Calculated properties

compound	space group	case	functional	remark	highest zone-center phonon frequency [cm-1]	measured
wurtzite MgO	-	biaxial ε<sub>∥</sub> = +0.75%, (0001) plane	DFT-PBE	without LO-TO splitting	517	unstrained MgO (rocksalt, Fm-3m): highest zone-centre phonon 396 cm⁻¹ (single crystal, 300 K, infrared spectroscopic ellipsometry)
MoPd2NiGe2	P-4m2	-	MACE-MPA-0 (machine-learned potential)	without LO-TO splitting	243	-